First-principles data

When a (11-20) slab of ordered Mg0.5Zn0.5O (P3m1, #156) (4.9 Å slab) is calculated with DFT-PBEsol, the electron affinity is 3.48 eV.
We ran PBE+D3 on the (010) surface of GaAlN2 (Cm) (7.9 Å film) and found that its electron affinity is 3.47 eV.
We ran DFT-PBEsol on a sheet of In2TeS (remark: doubtful) and found that its electron affinity is 4.25 eV.
When a (11-20) slab of PbMgSSe (R3m, #160) (8.1 Å slab) is calculated with HSE06@PBE, the electron affinity is 3.09 eV.
When a (1 1 0) slab of SnPb4MgS6 (P2/m, #10) (7.2 Å slab) is calculated with DFT-HSE06, the electron affinity is 3.46 eV.
We ran SCAN on a sheet of BiSb3Se4Te2 (Pm) (1 layer) and found that its electron affinity is 4.77 eV.
We ran PBE+D3(BJ) on a (11-20) slab of GaN (R-3m, #166) (6.3 Å slab) and found that its electron affinity is 3.47 eV. Measurements on GaN (P63mc) find an electron affinity of 4.1 eV (n-type).
We ran rev-vdW-DF2 on a (0 0 1) slab of rocksalt BaO (Fm-3m, #225) (8.4 Å slab) and found that its electron affinity is 1.60 eV. Measurements on BaO (Fm-3m) find an electron affinity of 1.3 eV.
When a (0 1 0) slab of GaAl2As3 (Imm2, #44) (18.3 Å slab) is calculated with SCAN, the electron affinity is 4.14 eV.
When a (0 1 0) slab of Pb2SnS3 (Immm, #71) (8.8 Å slab) is calculated with DFT-PBEsol, the electron affinity is 3.62 eV.
We ran DFT-PBEsol on Br_I in a sheet of MgI2 (1/24 substitution) and found that its electron affinity is 2.72 eV.
We ran DFT (LDA) on a (0 1 0) slab of Ge2SiC3 (Cm, #8) (6.4 Å slab) and found that its electron affinity is 4.50 eV.
When a 2D sheet of BiScSb2Se2Te4 is calculated with DFT-HSE06 (remark: doubtful), the electron affinity is 4.45 eV.
We ran DFT-HSE06 on a sheet of 1T-HfSe2 (P-3m1) (2 layers) and found that its electron affinity is 4.85 eV.
When a (1 1 0) slab of ZnLiP (F-43m, #216) (6.1 Å slab) is calculated with WC, the electron affinity is 3.50 eV.
When a (1 1 0) slab of zincblende HgSe (F-43m, #216) (4.3 Å slab) is calculated with DFT (LDA), the electron affinity is 4.52 eV.
We ran PBE+D3(BJ) on a (0 1 0) slab of ordered Ge0.5Si0.5O2 (Cmmm, #65) (12.3 Å slab) and found that its electron affinity is 5.55 eV.
We ran PBE+D3(BJ) on a 2D sheet of Hg3AsSe3SI (P6_3mc, #186) (2-layer slab) (remark: doubtful) and found that its electron affinity is 4.01 eV.
When a (10-10) slab of Al2S3 (R-3c, #167) (3.5 Å slab) is calculated with DFT-PBEsol, the electron affinity is 3.42 eV.
When the (001) surface of rock-salt SnTe (Fm-3m) (15.7 Å film) is calculated with DFT-PBEsol, the electron affinity is 3.91 eV. As measured, SnTe (cubic, Fm-3m) has an electron affinity of 4.5 eV (298 K).
We ran DFT-HSE06 on Ga_W in a sheet of WSe2 (1/12 substitution) (remark: doubtful: the run may have ended in a false, metastable or unconverged electronic or spin state) and found that its electron affinity is 4.81 eV.
When a (11-20) slab of HgCd2SeTe2 (P3m1, #156) (6.7 Å slab) is calculated with DFT-r2SCAN, the electron affinity is 3.85 eV.
When a sheet of GeSb2Te4 (R3m) (1 layer) is calculated with DFT (LDA) (remark: doubtful), the electron affinity is 5.04 eV.
When the (11-20) surface of wurtzite InP (P63mc) (8.3 Å film) is calculated with DFT-PBEsol, the electron affinity is 3.88 eV. In experiments on InP (F-43m), the electron affinity is 4.4 eV (300 K).
We ran PBE0@PBE on a (1 1 1) slab of OsCa2H6 (Fm-3m, #225) (8.3 Å slab) and found that its electron affinity is 0.61 eV.
When a (11-20) slab of ordered AlAs0.5P0.5 (P3m1, #156) (5.9 Å slab) is calculated with HSE06@PBE, the electron affinity is 4.20 eV.
When a (0 1 0) slab of BaNCSCl (P2_1/m, #11) (6.9 Å slab) is calculated with PBE0@PBE, the electron affinity is 0.78 eV.
We ran vdW-DF-cx on the (001) surface of GeSi2 (C2/m) (11.5 Å film, hydrogen-capped) and found that its electron affinity is 3.62 eV.
When a (1 1 0) slab of V2Cd2O7 (C2/m, #12) (16.6 Å slab) is calculated with DFT-r2SCAN, the electron affinity is 4.56 eV.
When a (11-20) slab of ordered Mg0.5Cd0.5Se (R3m, #160) (4.3 Å slab) is calculated with HSE06@PBE, the electron affinity is 3.38 eV.
When a (11-20) slab of ordered GaP0.2As0.8 (R3m, #160) (7.9 Å slab) is calculated with DFT-PBE, the electron affinity is 4.00 eV.
We ran HSE06@PBE on a (1 1 0) slab of zincblende ZnS (F-43m, #216) (7.7 Å slab) and found that its electron affinity is 3.41 eV. In the lab, it shows an electron affinity of 3.8 eV ((110) face, photoemission ionisation energy minus band gap).